Computed values

Q: What does r²SCAN give for AlGa3NAs3 (Pmm2)?
A: The atomic volume is 19.1 Å3/atom.

Q: What does HSE give for GaHg2CuTeS3 (P1)?
A: The atomic volume is 24.2 Å3/atom.

Task: estimate the HSE result for half-Heusler IrZrAs (F-43m).
Answer: atomic volume 18.9 Å3/atom

Q: What does r²SCAN give for AlMo4Ti5 (P4/mmm)?
A: The atomic volume is 15.9 Å3/atom.

Q: What does MACE-MPA-0 (machine-learned potential) give for C11b AlCr2 ((110) in-plane biaxial strain of -1.6%)?
A: The atomic volume is 12.5 Å3/atom.

Q: What does PET-MAD-S 1.6+D3(BJ) (machine-learned potential) give for ZnMoN2 (P63/mmc)?
A: The atomic volume is 9.6 Å3/atom.

Task: estimate the SevenNet-l3i5 (machine-learned potential) result for Sc2MnS2Se2 (P1).
Answer: atomic volume 27.9 Å3/atom

Q: What does SevenNet-l3i5 (machine-learned potential) give for PtCo2Ti (P4/mmm) ((001) in-plane biaxial strain of -2.25%)?
A: The atomic volume is 12.8 Å3/atom.

Q: What does r²SCAN give for magnesium orthogermanate (Mg2GeO4) (Imma)?
A: The atomic volume is 10.2 Å3/atom.
Experimentally, Mg2GeO4 (Fd-3m) has a volume of 10.01 Å³/atom (diffraction).

Q: What does DFT-LDA give for Ag2TeI6 (P-31m)?
A: The atomic volume is 32.8 Å3/atom.

Task: estimate the HSE06+D3 result for ScHAt2 (P63/mmc).
Answer: atomic volume 25.8 Å3/atom

Q: What does r²SCAN give for Zn4NiLa (P-6m2)?
A: The atomic volume is 16.9 Å3/atom.